| formula | space group | system | experiment | functional | remark | calculated electronic band gap [eV] |
|---|---|---|---|---|---|---|
| ordered KTa0.5Nb0.5O3 | Fm-3m | SL with (m, n) = (1, 1) | KTa0.5Nb0.5O3 (alloy): band gap 3.6 eV | GW (G0W0@PBEsol) | - | 2.93 |
| CuAu-ordered GaP0.5As0.5 | - | - | GaP0.5As0.5 (alloy, F-43m): band gap 2.05 eV | HSE06@PBE | - | 1.89 |
| bismuth(III) selenide | - | 2D sheet, parallel-stacked bilayer, Se on top of Bi | - | DFT-HSE06 | - | 1.06 |
| ordered InTe0.5Se0.5 | - | 2D sheet | - | DFT-HSE06 | - | 1.92 |
| As1 Br1 Zn2 | - | 2D sheet | - | DFT (LDA) | - | 0.00 |
| ordered In0.75Ga0.25Se0.5S0.5 | P3m1 | - | - | HSE06@PBE | - | 1.42 |
| zirconium carbosulfide MAX phase | - | - | band gap 0 eV (211 MAX phase, hexagonal, metallic, no gap) | LDA (VWN) | - | 0.00 |
| I1 N1 Nb1 | - | 2D sheet, 180°-twisted bilayer, I-on-N stacking | - | rev-vdW-DF2 | - | 0.00 |
| Bi2 Se1 Te2 | - | 2D sheet | - | rev-vdW-DF2 | - | 1.04 |
| NbCr2RuN2 | P4mm | - | - | DFT (LDA) | - | 0.00 |
| AuCu2 | P-3m1 | - | - | DFT-PBEsol | - | 0.00 |
| Bi1 S4 Sb1 Sn1 | - | 2D sheet, parallel-stacked bilayer, S on top of Sb | - | DFT (LDA) | - | 0.53 |
| ordered ZnSe0.5Te0.5 | P-4m2 | - | ZnSe0.5Te0.5 (alloy, F-43m): band gap 2.12 eV | B3LYP | - | 2.25 |
| ordered AgTa0.5Nb0.5O3 | R32 | SL with (m, n) = (2, 2) | - | PBE0@PBE | - | 4.21 |
| gamma-nickel | - | - | band gap 0 eV (a metal, no gap) | revPBE | - | 0.00 |
| ordered MnSTe0.5Se0.5 | Pm | SL with (m, n) = (1, 1) | - | DFT (LDA) | - | 0.00 |
| SnS2 | - | sheet | - | HSE06+D3(BJ) | - | 2.43 |
| ordered CdTe0.5Se0.5 | P3m1 | - | - | LAK | - | 0.94 |
| ZrWSn2Se8 | C2/m | - | - | HSE03 | - | 0.00 |
| Co3 Mn1 | Pmm2 | - | - | optB86b-vdW | doubtful | 0.00 |
| tungsten diselenide | - | 2D sheet | - | DFT-PBE | - | 1.64 |
| ordered Mg0.5Cd0.25Zn0.25S | C2/m | - | - | revPBE | - | 1.41 |
| Co1 Ir1 Pt1 | P3m1 | - | - | DFT-r2SCAN | not the ground state | 0.00 |
| Hf1 S1 Se1 | - | 2D sheet, two monolayers in the same orientation, sulfur above sulfur | - | DFT-PBEsol | - | 0.50 |
| ordered Cd0.5Zn0.5S0.5Se0.5 | R3m | - | Cd0.5Zn0.5S0.5Se0.5 (wurtzite, P63mc): band gap 2.45 eV (film, 300 K, optical transmission) | DFT-HSE06 | - | 1.59 |
| ordered Na0.5Li0.5NbO3 | R3 | - | - | GW (G0W0@PBE) | - | 4.62 |
| ordered Sn0.25Ge0.75Se0.5S0.5 | Pm | - | - | PBEsol0 | - | 1.93 |
| S1 Se1 Si1 | - | 2D sheet, two monolayers in the same orientation, selenium above selenium | - | HSE06@PBE | - | 1.16 |
| La1 Pd2 Sb2 | P4/nmm | - | band gap 0 eV (a metal, no gap) | optB88-vdW | - | 0.00 |
| ordered SnPbSeTe0.5S0.5 | P4/mmm | SL with (m, n) = (1, 1) | - | DFT-PBEsol | doubtful: the gap is so narrow that the bands may be crossed or inverted | 0.11 |
| MoWO6 | Fm-3m | 1 + 1 superlattice | - | GW (G0W0@PBE) | - | 0.53 |
| tungsten disulfide | P63/mmc | - | band gap 1.4 eV (bulk, indirect) | GW (G0W0@PBE) | - | 1.35 |